First-principles data

Task: estimate the DFT (PBEsol) result for Ta<sub>3</sub>Hf<sub>2</sub>Cr<sub>3</sub>C<sub>8</sub> (P2/m, no. 10).
Answer: lattice constant a 5.363 Å, lattice constant b 3.121 Å, lattice constant c 10.01 Å, density 11.59 g/cm³, mean distance to the nearest neighbour 2.137 Å and β of the conventional cell 100.2 °

Task: estimate the HSE06+D3 result for CF<sub>2</sub>OS (P2<sub>1</sub>/c, no. 14).
Answer: lattice constant a 5.809 Å, lattice constant b 9.362 Å, lattice constant c 6.703 Å, density 1.983 g/cm³, mean distance to the nearest neighbour 1.381 Å and β of the conventional cell 115.7 °

Task: estimate the r2SCAN meta-GGA result for PtZrSi (Pnma, no. 62) (-1% uniaxial strain along [001]).
Answer: lattice constant a 6.650 Å, lattice constant b 3.924 Å, lattice constant c 7.488 Å, density 10.69 g/cm³, mean distance to the nearest neighbour 2.572 Å and shortest distance from Pt to its first shell of neighbours 2.479 Å
When PtZrSi (Pnma) is measured, a = 6.597, b = 3.902, c = 7.54 Å (powder XRD, on the paper's own axes).

Q: What does HSE06+D3 give for InTlCl<sub>6</sub> (C2, no. 5) (-1.2% biaxial strain in the (001) plane)?
A: The lattice constant a is 6.475 Å, the lattice constant b is 11.21 Å, the lattice constant c is 6.571 Å, the density is 3.913 g/cm³, the mean distance to the nearest neighbour is 2.534 Å and the shortest distance from Cl to its first shell of neighbours is 2.525 Å.

Q: What does HSE06+D3 give for CO<sub>2</sub> phase III (remark: doubtful: two programs disagree under rVV10)?
A: The lattice constant a is 5.581 Å and the lattice constant b is 4.971 Å.

Q: What does DFT (PBEsol) give for Ga<sub>2</sub>Ti<sub>5</sub>C<sub>3</sub> (R-3m, no. 166)?
A: The lattice constant a is 3.053 Å, the lattice constant c is 47.14 Å, the density is 5.432 g/cm³ and the mean distance to the nearest neighbour is 2.231 Å.

Task: estimate the r2SCAN meta-GGA result for Al<sub>3</sub>AgTi (P3m1, no. 156) (at 10 GPa).
Answer: lattice constant a 4.205 Å, lattice constant c 5.391 Å, density 4.760 g/cm³, mean distance to the nearest neighbour 2.554 Å, shortest distance from Al to its first shell of neighbours 2.502 Å and longest distance from Al to its first shell of neighbours 3.014 Å

Task: estimate the r2SCAN meta-GGA result for NaCl-type YSe.
Answer: lattice constant a 5.760 Å, density 5.834 g/cm³, mean distance to the nearest neighbour 2.880 Å, shortest distance from Y to its first shell of neighbours 2.880 Å and longest distance from Y to its first shell of neighbours 2.880 Å
Measurements on it find a = 5.75 Å (diffraction).

Task: estimate the r2SCAN meta-GGA result for PdHf (P4/nmm, no. 129) (-1.5% biaxial strain in the (110) plane).
Answer: lattice constant a 3.395 Å, lattice constant c 6.184 Å, density 13.28 g/cm³, mean distance to the nearest neighbour 2.709 Å, shortest distance from Hf to its first shell of neighbours 2.709 Å and longest distance from Hf to its first shell of neighbours 3.395 Å

Task: estimate the DFT (PBEsol) result for MoRuIrO6 (P3m1) (-3.6% biaxial strain in the (0001) plane).
Answer: lattice constant a 3.338 Å, lattice constant c 9.082 Å, density 9.192 g/cm³, mean distance to the nearest neighbour 2.062 Å, shortest distance from Mo to its first shell of neighbours 2.032 Å and longest distance from Mo to its first shell of neighbours 2.296 Å

Q: What does r2SCAN meta-GGA give for BiP (C2/m, no. 12) (at 0.5 GPa) (remark: doubtful)?
A: The lattice constant a is 11.83 Å.

Q: What does r2SCAN meta-GGA give for MoTi<sub>2</sub>N<sub>3</sub> (Immm, no. 71) (at 6 GPa)?
A: The lattice constant a is 2.962 Å, the lattice constant b is 4.237 Å, the lattice constant c is 9.111 Å, the density is 6.789 g/cm³, the mean distance to the nearest neighbour is 2.090 Å and the shortest distance from N to its first shell of neighbours is 2.067 Å.

Task: estimate the HSE06 hybrid DFT result for GaCuSTe (Cc, no. 9).
Answer: lattice constant a 8.081 Å, lattice constant b 8.083 Å, lattice constant c 6.855 Å, density 5.298 g/cm³, mean distance to the nearest neighbour 2.394 Å and β of the conventional cell 124.9 °

Q: What does r2SCAN meta-GGA give for YMg<sub>3</sub>Te<sub>4</sub> (Cmmm, no. 65) (+1% biaxial strain in the (001) plane)?
A: The lattice constant a is 8.746 Å, the lattice constant b is 12.26 Å, the lattice constant c is 4.172 Å, the density is 4.991 g/cm³, the mean distance to the nearest neighbour is 3.005 Å and the shortest distance from Te to its first shell of neighbours is 2.958 Å.

Task: estimate the HSE06 hybrid DFT result for a sheet of NbSe2Cl2 (+2% uniaxial strain in its plane, at right angles to a shortest lattice vector).
Answer: lattice constant a 6.317 Å, lattice constant b 11.61 Å, mean distance to the nearest neighbour 2.463 Å, height between the outermost atoms 4.312 Å, shortest distance from Nb to its first shell of neighbours 2.592 Å and longest distance from Nb to its first shell of neighbours 2.970 Å

Q: What does DFT (PBEsol) give for Au<sub>2</sub>Cu<sub>2</sub>Ni<sub>5</sub> (Immm, no. 71) (+2% biaxial strain in the (001) plane)?
A: The lattice constant a is 3.674 Å, the lattice constant b is 7.883 Å, the lattice constant c is 7.691 Å, the density is 12.14 g/cm³, the mean distance to the nearest neighbour is 2.478 Å and the shortest distance from Ni to its first shell of neighbours is 2.440 Å.

Task: estimate the HSE06 hybrid DFT result for Zr3GeO8 (I-42m) (at 3 GPa).
Answer: lattice constant a 4.984 Å, lattice constant c 10.39 Å, density 6.100 g/cm³, mean distance to the nearest neighbour 1.934 Å, shortest distance from O to its first shell of neighbours 1.768 Å and longest distance from O to its first shell of neighbours 2.156 Å
Measurements on Zr3GeO8 (I-42m) at ambient pressure find a = 5.005, c = 10.55 Å (neutron diffraction).

Q: What does r2SCAN meta-GGA give for Ga<sub>3</sub>InPSb<sub>3</sub> (Amm2, no. 38) (+1.5% biaxial strain in the (100) plane)?
A: The lattice constant a is 4.268 Å, the lattice constant b is 8.699 Å, the lattice constant c is 12.34 Å, the density is 5.223 g/cm³, the mean distance to the nearest neighbour is 2.557 Å and the shortest distance from Sb to its first shell of neighbours is 2.630 Å.

Task: estimate the r2SCAN meta-GGA result for Cu3AsTe4 (I-42m).
Answer: lattice constant a 5.982 Å, lattice constant c 11.85 Å, density 6.079 g/cm³, mean distance to the nearest neighbour 2.561 Å, shortest distance from As to its first shell of neighbours 2.696 Å and longest distance from As to its first shell of neighbours 2.696 Å

Q: What does HSE06 hybrid DFT give for Cd<sub>3</sub>MgTe<sub>4</sub> (I-42m, no. 121) (+0.75% biaxial strain in the (110) plane)?
A: The lattice constant a is 6.538 Å, the lattice constant c is 13.18 Å, the density is 5.143 g/cm³, the mean distance to the nearest neighbour is 2.820 Å, the shortest distance from Cd to its first shell of neighbours is 2.846 Å and the longest distance from Cd to its first shell of neighbours is 2.854 Å.

Task: estimate the DFT (PBEsol) result for DyAgCu3Au (R3m, no. 160).
Answer: lattice constant a 5.070 Å, lattice constant c 12.68 Å, density 11.62 g/cm³ and mean distance to the nearest neighbour 2.672 Å

Q: What does r2SCAN meta-GGA give for AuNi<sub>4</sub>Ti (F-43m, no. 216) (at 10 GPa)?
A: The lattice constant a is 6.552 Å, the density is 11.33 g/cm³, the mean distance to the nearest neighbour is 2.449 Å, the shortest distance from Ti to its first shell of neighbours is 2.716 Å, the longest distance from Ti to its first shell of neighbours is 2.837 Å and the change in volume is -4.203 %.

Q: What does r2SCAN meta-GGA give for Ni<sub>7</sub>Fe<sub>6</sub>Pt (P4/mmm, no. 123) (at 1.5 GPa)?
A: The lattice constant a is 2.543 Å, the lattice constant c is 24.72 Å, the density is 9.772 g/cm³, the mean distance to the nearest neighbour is 2.503 Å, the shortest distance from Fe to its first shell of neighbours is 2.498 Å and the longest distance from Fe to its first shell of neighbours is 2.543 Å.

Task: estimate the HSE06 hybrid DFT result for ZnSnCl6 (R-3).
Answer: lattice constant a 6.232 Å, lattice constant c 16.84 Å, density 3.490 g/cm³, mean distance to the nearest neighbour 2.458 Å, shortest distance from Sn to its first shell of neighbours 2.454 Å and longest distance from Sn to its first shell of neighbours 2.454 Å